With SCAN, we obtain for rhombohedral LaAlO<sub>3</sub> (R-3c) a calculated max. energy gap near E<sub>F</sub> of 4.568 eV and a calculated occupied-unoccupied gap of 4.568 eV. Measurements on it find a band gap of 5.6 eV (single crystal, optical measurement).
Calculations on a neutral O vacancy (next to 4 Zn) in MgZn2O3 (P63mc) (36-atom cell) with BLYP+D3 yield a calculated max. energy gap near E<sub>F</sub> of 1.540 eV and a calculated occupied-unoccupied gap of 1.540 eV. When MgZn2O3 (alloy, P63mc) is measured, the band gap is 3.99 eV (film, optical transmission).
With DFT-HSE06, we obtain for SnPS3 (Pc) a calculated max. energy gap near E<sub>F</sub> of 2.527 eV and a calculated occupied-unoccupied gap of 2.527 eV.
Calculations on Bi incorporated on the Sn sublattice (Bi<sub>Sn</sub>) (next to 6 S) in TiSn<sub>3</sub>S<sub>7</sub>Se (Cm) (substitution level 1/6) with DFT-PBEsol yield a calculated max. energy gap near E<sub>F</sub> of 0.315 eV and a calculated occupied-unoccupied gap of 0.000 eV.
With DFT-PBE, we obtain for C incorporated on the N sublattice (C<sub>N</sub>) (site 2 of 2) in beta-Si<sub>3</sub>N<sub>4</sub> (substitution level 1/16) a calculated max. energy gap near E<sub>F</sub> of 2.530 eV. In experiments on undoped Si3N4 (c (cubic), Fd-3m), the band gap is 4.8 eV.
With LDA+U, we obtain for BaSrTiO4 (I4mm) a calculated max. energy gap near E<sub>F</sub> of 2.239 eV and a calculated occupied-unoccupied gap of 2.239 eV.
Calculations on C incorporated on the N sublattice (C<sub>N</sub>) (site 7 of 8) in YSc<sub>5</sub>In<sub>2</sub>N<sub>8</sub> (R3m) (substitution level 1/24) with HSE03 (remark: doubtful: the moment doesn't fit the electron count, so bands are partly filled on this k-mesh) yield a calculated max. energy gap near E<sub>F</sub> of 1.333 eV, a calculated occupied-unoccupied gap of 0.000 eV, a total magnetic moment per cell of 0.556 Bohr magnetons and a highest spin moment of any atom of 0.218 Bohr magnetons.
Calculations on neutral Se on the Te site (Se<sub>Te</sub>) in Mo<sub>2</sub>SSe<sub>2</sub>Te (P3m1) (24-site supercell) with optB86b-vdW yield a calculated max. energy gap near E<sub>F</sub> of 0.415 eV and a calculated occupied-unoccupied gap of 0.415 eV.
With DFT-PBE, we obtain for a neutral O vacancy in ZrO2 (P42/nmc) (24-atom cell) a calculated max. energy gap near E<sub>F</sub> of 2.791 eV and a calculated occupied-unoccupied gap of 0.990 eV. In experiments on undoped ZrO2 (tetragonal, P42/nmc), the band gap is 5.8 eV.
Calculations on Se substituting for S in ZrOS (P213) (1 in 8) with PBE0@PBE yield a calculated max. energy gap near E<sub>F</sub> of 4.340 eV and a calculated occupied-unoccupied gap of 4.340 eV.
With DFT-PBEsol, we obtain for Ge incorporated on the Sb sublattice (Ge<sub>Sb</sub>) in PbSb<sub>2</sub>O<sub>3</sub>S<sub>3</sub> (Cm) (substitution level 1/6) a calculated max. energy gap near E<sub>F</sub> of 0.722 eV and a calculated occupied-unoccupied gap of 0.230 eV.
With HSEsol, we obtain for wurtzite BN a calculated max. energy gap near E<sub>F</sub> of 6.457 eV and a calculated occupied-unoccupied gap of 6.457 eV. Experiment gives BN (hexagonal, P63/mmc) a band gap of 6.4 eV (approximate).
With DFT-PBEsol, we obtain for a neutral P vacancy in chalcopyrite ZnGeP2 (I-42d) (32-atom cell) (remark: doubtful: the moment doesn't fit the electron count, so bands are partly filled on this k-mesh) a calculated max. energy gap near E<sub>F</sub> of 0.596 eV and a calculated occupied-unoccupied gap of 0.000 eV. Experimentally, undoped ZnGeP2 (chalcopyrite, I-42d) has a band gap of 2.2 eV (298 K).
With HSE06@PBE, we obtain for a neutral S vacancy (site 3 of 3) in Bi2Sb2S3Te3 (Cm) (30-atom cell) a calculated max. energy gap near E<sub>F</sub> of 0.458 eV and a calculated occupied-unoccupied gap of 0.458 eV.
Calculations on a neutral vacant Zn site (Va<sub>Zn</sub>) in MgZnO<sub>2</sub> (P-4m2) (32-site supercell) with revPBE yield a calculated max. energy gap near E<sub>F</sub> of 2.300 eV and a calculated occupied-unoccupied gap of 0.000 eV. Experiment gives Mg0.5Zn0.5O (alloy) a band gap of 4.5 eV (film, metastable solid solution).
Calculations on Zn5S3Se2 (R3m) with DFT (LDA) yield a calculated max. energy gap near E<sub>F</sub> of 1.518 eV and a calculated occupied-unoccupied gap of 1.518 eV.
With DFT-HSE06, we obtain for a neutral vacant Te site (Va<sub>Te</sub>) in Mg<sub>2</sub>TeS (P-4m2) (32-site supercell) a calculated max. energy gap near E<sub>F</sub> of 1.758 eV and a calculated occupied-unoccupied gap of 1.758 eV.
Calculations on Mg2CdZnS4 (R3m) with HSE06@PBE yield a calculated max. energy gap near E<sub>F</sub> of 2.922 eV and a calculated occupied-unoccupied gap of 2.922 eV.
With DFT-PBEsol, we obtain for Ta<sub>2</sub>O<sub>5</sub> (Cmmm) (+0.8% biaxial strain in the (001) plane) a calculated max. energy gap near E<sub>F</sub> of 2.150 eV and a calculated occupied-unoccupied gap of 2.150 eV. When Ta2O5 (phase not stated) is measured, the band gap is 4.0 eV (n-type).
Calculations on a neutral Cu interstitial defect (Cu<sub>i</sub>) in SnS<sub>2</sub> (Fd-3m) (24-site supercell) with DFT (LDA) yield a calculated max. energy gap near E<sub>F</sub> of 0.557 eV and a calculated occupied-unoccupied gap of 0.000 eV. Measurements on undoped SnS2 (P-3m1) find a band gap of 2.34 eV (indirect absorption edge at 5-300 K).
With DFT (LDA), we obtain for Si on the Al site (site 2 of 4) in InGaAl2P4 (Cm) (12.5% Si substitution) a calculated max. energy gap near E<sub>F</sub> of 1.129 eV and a calculated occupied-unoccupied gap of 0.000 eV.
With GFN1-xTB (tight binding), we obtain for neutral Se on the S site (Se<sub>S</sub>) (site 2 of 3) in W<sub>2</sub>S<sub>3</sub>Se (P3m1) (24-site supercell) a calculated max. energy gap near E<sub>F</sub> of 1.521 eV and a calculated occupied-unoccupied gap of 1.521 eV.
Calculations on Te incorporated on the As sublattice (Te<sub>As</sub>) (site 5 of 6) in Ga<sub>5</sub>Al<sub>2</sub>PAs<sub>6</sub> (Cm) (substitution level 1/18) with DFT-PBE yield a calculated max. energy gap near E<sub>F</sub> of 0.698 eV and a calculated occupied-unoccupied gap of 0.000 eV.
Calculations on a neutral vacant Ta site (Va<sub>Ta</sub>) in Li<sub>2</sub>TaNbO<sub>6</sub> (R3) (40-site supercell) with DFT (LDA) yield a calculated max. energy gap near E<sub>F</sub> of 2.326 eV and a calculated occupied-unoccupied gap of 0.000 eV.